Computed values

In experiments on LaNbO4 (C2/c), the optical gap is 4.35 eV (from a fit that allows for excitons, at an unstated temperature, by diffuse reflectance, on a powder). Calculations on LaNbO4 [Cmmm, orthorhombic] with HSE06@PBE yield a calculated energy band gap of 3.90 eV.